First-principles data

PBEsol predicts that Ni$_{2}$Co$_{3}$ in #166 has a C$_{13}$ of 122.6 GPa, a C$_{33}$ of 463.8 GPa, a C$_{44}$ of 104.6 GPa, a largest single-site spin moment (m$_{max}$) of 1.675 μ_B, a Poisson's ratio (Voigt–Reuss–Hill average) of 0.279 and a longitudinal sound velocity v$_{l}$ (polycrystalline) of 6.528 km s⁻¹.
PBEsol gives Mg$_{2}$HgZnSe$_{4}$ in #121 a C$_{13}$ of 44.85 GPa, a C$_{33}$ of 64.02 GPa, a C$_{44}$ of 23.62 GPa, a Poisson's ratio (Voigt–Reuss–Hill average) of 0.351, a longitudinal sound velocity v$_{l}$ (polycrystalline) of 3.840 km s⁻¹ and a transverse elastic wave velocity in the polycrystal of 1.838 km s⁻¹.
PBEsol predicts that Cu2CdSiSe4 in I-42m has a C$_{13}$ of 58.63 GPa, a C$_{33}$ of 85.83 GPa, a C$_{44}$ of 35.01 GPa, a Poisson's ratio (Voigt–Reuss–Hill average) of 0.337, a longitudinal sound velocity v$_{l}$ (polycrystalline) of 4.341 km s⁻¹ and a transverse elastic wave velocity in the polycrystal of 2.153 km s⁻¹.
HSE06 predicts that WVN in #156 has a C$_{13}$ of 244.3 GPa, a C$_{33}$ of 504.1 GPa, a C$_{44}$ of 122.7 GPa, a Poisson's ratio (Voigt–Reuss–Hill average) of 0.309, a longitudinal sound velocity v$_{l}$ (polycrystalline) of 6.392 km s⁻¹ and a transverse elastic wave velocity in the polycrystal of 3.357 km s⁻¹.
PBEsol predicts that FeAsO4 in I41md has a C$_{13}$ of 142.9 GPa, a C$_{33}$ of 570.5 GPa, a C$_{44}$ of 156.7 GPa, a largest single-site spin moment (m$_{max}$) of 0.834 μ_B, a Poisson's ratio (Voigt–Reuss–Hill average) of 0.270 and a longitudinal sound velocity v$_{l}$ (polycrystalline) of 8.286 km s⁻¹. In experiments on FeAsO4 (P21/c), the ordered moment is 4.01 μB (for Fe, 4.2 K, time-of-flight neutron powder diffraction).
HSE06 gives IrAgCu2 in P4/mmm a C$_{13}$ of 133.1 GPa, a C$_{33}$ of 164.2 GPa, a C$_{44}$ of 75.65 GPa, a Poisson's ratio (Voigt–Reuss–Hill average) of 0.362, a longitudinal sound velocity v$_{l}$ (polycrystalline) of 4.122 km s⁻¹ and a transverse elastic wave velocity in the polycrystal of 1.917 km s⁻¹.
HSE06+D3(BJ) gives Sr$_{3}$Bi$_{2}$S$_{4}$Te$_{2}$ in #166 a C$_{13}$ of 32.59 GPa, a C$_{33}$ of 67.26 GPa, a C$_{44}$ of 38.96 GPa and a Poisson's ratio (Voigt–Reuss–Hill average) of 0.239.
optPBE-vdW predicts that CsRbBr$_{2}$F$_{2}$ in #107 has a C$_{13}$ of 12.02 GPa, a C$_{33}$ of 50.48 GPa, a C$_{44}$ of 3.34 GPa, a Poisson's ratio (Voigt–Reuss–Hill average) of 0.342, a longitudinal sound velocity v$_{l}$ (polycrystalline) of 2.766 km s⁻¹ and a transverse elastic wave velocity in the polycrystal of 1.357 km s⁻¹.